Q: What does DFT (LDA) give for rutile TiO2 with 2 La for Ti and 1 O vacancy in 8 formula units (lowest arrangement found, (110) film at -2% biaxial strain, space group P1, the ideal rutile cell's axes a ≤ b) (remark: not checked against measurements; the rutile cell is probably only metastable; the rutile cell is partly reconstructed; for one orientation of the dopants)?
A: The lattice constant a is 5.059 Å, the length of lattice vector b is 5.100 Å, the lattice parameter c is 2.999 Å, the formula-unit volume is 37.15 Å3 and the maximum absolute deviation of the lattice angles α, β, γ from 90° is 15.4 deg.

Task: estimate the r2SCAN+rVV10 result for a (001) superlattice of rutile TiO2 and ZrO2 (1 and 1 cation planes in turn, stress-free, space group Cmc21, the ideal rutile cell's axes a ≤ b) (remark: not checked against measurements).
Answer: lattice constant a 4.718 Å, length of lattice vector b 4.718 Å, lattice parameter c 3.155 Å, formula-unit volume 35.10 Å3 and maximum absolute deviation of the lattice angles α, β, γ from 90° 1.6 deg

Task: estimate the DFT-PBEsol result for sphalerite-type Al0.75Sc0.25N with In occupying 16.7% of the cation sublattice (fully relaxed, single Al28Sc12In8N48 SQS) (remark: not checked against measurements).
Answer: a 4.590 Å

Q: What does DFT-r2SCAN give for Mg2Pb (dimagnesium plumbide) (Pnma, No. 62) (lattice parameters b < a < c)?
A: The lattice constant a is 7.629 Å, the length of lattice vector b is 4.506 Å and the lattice parameter c is 8.634 Å.

Task: estimate the DFT-r2SCAN result for polar orthorhombic (Pca21) ZrO2 with Sr on 6.25% of the cation sites and compensating vacancies on 3.12% of the O sites (stress-free, one quasi-random Zr30Sr2O62 cell) (remark: not checked against measurements).
Answer: a 5.310 Å, unit-cell dimension along the b axis 5.079 Å and lattice constant c 5.149 Å

Task: estimate the DFT-PBEsol result for polar Pca2₁ ZrO2 containing Ca on 3.12% of cation sites together with compensating O-site vacancies on 1.56% of O sites ((001) film, +1% epitaxial strain, one Zr31CaO63 SQS supercell) (remark: not checked against measurements).
Answer: a 5.312 Å, unit-cell dimension along the b axis 5.105 Å and lattice constant c 5.058 Å

Task: estimate the DFT (LDA) result for calcium and zirconium co-doped GaN, rocksalt phase, at 8.33% and 8.33% of the cation sites, respectively (fully relaxed, single Ga40Ca4Zr4N48 SQS) (remark: not checked against measurements).
Answer: a 4.340 Å

Q: What does DFT-r2SCAN give for Gd/Ta co-substituted Pca2₁ Hf0.5Zr0.5O2 (Gd on 12.5% of cation sites, Ta on 12.5% of cation sites) (fully relaxed, single Hf12Zr12Gd4Ta4O64 SQS) (remark: not checked against measurements)?
A: The a is 5.291 Å, the unit-cell dimension along the b axis is 5.083 Å and the lattice constant c is 5.111 Å.

Task: estimate the DFT (LDA) result for zinc blende AlN co-doped with 12.5% Ca and 12.5% Zr on the cation sites (fully relaxed, single Al36Ca6Zr6N48 SQS) (remark: not checked against measurements).
Answer: a 4.514 Å

Q: What does r2SCAN+rVV10 give for cubic rocksalt (B1) AlN doped with germanium on 12.5% of the cation sites, charge-balanced by vacancies on 4.17% of the cation sites (fully relaxed, single Al40Ge6N48 SQS) (remark: not checked against measurements)?
A: The a is 4.050 Å.

Task: estimate the DFT (LDA) result for polar Pca2₁ ZrO2 containing Bi on 6.25% of cation sites together with compensating O-site vacancies on 1.56% of O sites (fully relaxed, single Zr30Bi2O63 SQS) (remark: not checked against measurements).
Answer: a 5.243 Å, unit-cell dimension along the b axis 5.032 Å and lattice constant c 5.064 Å

Task: estimate the DFT (LDA) result for GaN, layered hexagonal, buckling suppressed by constraint, Y dopant on 33.3% of cation sites (epitaxially strained to the (0001) plane of the wurtzite phase at +3% biaxial strain, single Ga32Y16N48 SQS) (remark: not checked against measurements).
Answer: a 3.468 Å and lattice constant c 4.803 Å

Task: estimate the DFT-r2SCAN result for MoPt2 (Immm) (remark: the lattice has imaginary phonons at 295 K in one or more functionals).
Answer: lattice constant a 2.760 Å, length of lattice vector b 3.9544 Å and lattice parameter c 8.3083 Å
When it is measured, a = 2.765, b = 3.938, c = 8.296 Å (diffraction, on the paper's own axes).

Q: What does DFT-r2SCAN give for AuHf (P4/nmm, No. 129)?
A: The lattice constant a is 3.491 Å and the lattice parameter c is 6.330 Å.
Measurements on it find a = 3.46 Å (TiCu type (B11)).

Task: estimate the DFT-r2SCAN result for inverse perovskite Ba3OPb (remark: without dispersion, so weakly bound layers or chains may lie too far apart).
Answer: lattice constant a 5.490 Å
In experiments on it, a = 5.489 Å (single crystal, 295 K, single-crystal X-ray diffraction).

Task: estimate the DFT-PBEsol result for zinc- and silicon-codoped wurtzite AlN, with 8.33% and 8.33% of cation sites occupied, respectively ((0001) film, -3% epitaxial strain, one Al40Zn4Si4N48 SQS supercell) (remark: not checked against measurements).
Answer: a 3.016 Å and lattice constant c 5.083 Å

Q: What does DFT (LDA) give for a B1-MgO/B1-BeO (111) superlattice (alternating 3 and 1 cation layers, zero stress, space group C2/m, pseudocubic axes with a ≤ b ≤ c) (remark: not checked against measurements; the rock-salt cell is probably only metastable)?
A: The lattice constant a is 3.895 Å, the length of lattice vector b is 4.249 Å, the lattice parameter c is 4.249 Å, the formula-unit volume is 17.56 Å3 and the maximum absolute deviation of the lattice angles α, β, γ from 90° is 1.6 deg.

Q: What does DFT-r2SCAN give for BaMgSi (P4/nmm, No. 129)?
A: The lattice constant a is 4.649 Å and the lattice parameter c is 7.866 Å.
When it is measured, a = 4.61, c = 7.87 Å (anti-PbFCl type).

Task: estimate the RPBE result for D019 MoRh3 (P63/mmc, No. 194).
Answer: lattice constant a 5.5293 Å and lattice parameter c 4.3885 Å
In experiments on it, a = 5.456, c = 4.35 Å (ε, MgCd3 type).

Q: What does DFT-PBEsol give for perovskite BaTiO3 with 2 substitutional Nb_Ti and 1 V_Ba in 8 formula units (lowest-energy config. found, stress = 0, SG Cm, pseudocubic a ≤ b ≤ c) (remark: not checked against measurements)?
A: The lattice constant a is 3.991 Å, the length of lattice vector b is 3.991 Å, the lattice parameter c is 4.002 Å, the formula-unit volume is 63.75 Å3, the average bond angle at anions shared by neighboring octahedra is 173.6 deg and the maximum absolute deviation of the lattice angles α, β, γ from 90° is 0.2 deg.

Q: What does r2SCAN+rVV10 give for zinc- and zirconium-codoped wurtzite AlN, with 16.7% and 16.7% of cation sites occupied, respectively ((0001) film, -2% epitaxial strain, one Al32Zn8Zr8N48 SQS supercell) (remark: not checked against measurements)?
A: The a is 3.156 Å and the lattice constant c is 5.150 Å.

Q: What does DFT (LDA) give for the Ruddlesden-Popper phase Sr2TiO4 ((001) film, +2% epitaxial strain, I4/mmm phase, ideal RP cell axes, a ≤ b) (remark: not checked against measurements)?
A: The lattice constant a is 3.911 Å, the length of lattice vector b is 3.911 Å, the lattice parameter c is 12.221 Å, the formula-unit volume is 93.47 Å3 and the average bond angle at anions shared by neighboring octahedra is 180.0 deg.

Q: What does r2SCAN+rVV10 give for rutile TiO2 with 1 Ga for Ti and 1 Ta for Ti in 16 formula units (lowest arrangement found, stress-free, space group Fmmm, the ideal rutile cell's axes a ≤ b) (remark: not checked against measurements)?
A: The lattice constant a is 4.592 Å, the length of lattice vector b is 4.592 Å, the lattice parameter c is 2.960 Å, the formula-unit volume is 31.20 Å3 and the maximum absolute deviation of the lattice angles α, β, γ from 90° is 0.1 deg.

Task: estimate the DFT-PBEsol result for Ti-doped zinc-blende Al0.75Sc0.25N (18.8% of cation sites) with 6.25% compensating cation vacancies (fully relaxed, single Al24Sc12Ti9N48 SQS) (remark: not checked against measurements).
Answer: a 4.533 Å

Q: What does DFT (LDA) give for wurtzite Al0.67Sc0.33N with Mg on 2.08% of the cation sites and Ti on 2.08% of the cation sites (stress-free, one quasi-random Al30Sc16TiMgN48 cell) (remark: not checked against measurements)?
A: The a is 3.259 Å and the lattice constant c is 4.902 Å.

Q: What does DFT-PBEsol give for polar Pca2₁ HfO2 containing Gd on 12.5% of cation sites together with compensating O-site vacancies on 3.12% of O sites ((111) film, -2% epitaxial strain, one Hf28Gd4O62 SQS supercell) (remark: not checked against measurements)?
A: The a is 5.203 Å, the unit-cell dimension along the b axis is 5.037 Å and the lattice constant c is 5.100 Å.

Q: What does DFT-PBEsol give for rutile TiO2 ((111) film strained 25% of the way to the lattice of SnO2, space group C2, the ideal rutile cell's axes a ≤ b) (remark: not checked against measurements; its symmetry isn't settled)?
A: The lattice constant a is 4.632 Å, the length of lattice vector b is 4.632 Å, the lattice parameter c is 2.942 Å, the formula-unit volume is 31.55 Å3 and the maximum absolute deviation of the lattice angles α, β, γ from 90° is 0.9 deg.

Q: What does DFT-r2SCAN give for Gd/Ta co-substituted Pca2₁ HfO2 (Gd on 3.12% of cation sites, Ta on 3.12% of cation sites) (fully relaxed, single Hf30GdTaO64 SQS) (remark: not checked against measurements)?
A: The a is 5.255 Å, the unit-cell dimension along the b axis is 5.039 Å and the lattice constant c is 5.068 Å.

Task: estimate the DFT (LDA) result for wurtzite GaN with Sb on 4.17% of the cation sites (stress-free, one quasi-random Ga46Sb2N48 cell) (remark: not checked against measurements).
Answer: a 3.169 Å and lattice constant c 5.185 Å

Task: estimate the r2SCAN+rVV10 result for polar orthorhombic (Pca21) HfO2 with Ce on 6.25% of the cation sites ((001) film at +2% biaxial strain, one quasi-random Hf30Ce2O64 cell) (remark: not checked against measurements).
Answer: a 5.357 Å, unit-cell dimension along the b axis 5.147 Å and lattice constant c 5.013 Å

Q: What does DFT (LDA) give for w-Ga0.75Sc0.25N:B with B at 2.08% of cation sites (fully relaxed, single Ga35Sc12BN48 SQS) (remark: not checked against measurements)?
A: The a is 3.228 Å and the lattice constant c is 5.120 Å.

Task: estimate the DFT-r2SCAN result for GaLi2Pd (F-43m, No. 216).
Answer: lattice constant a 6.0458 Å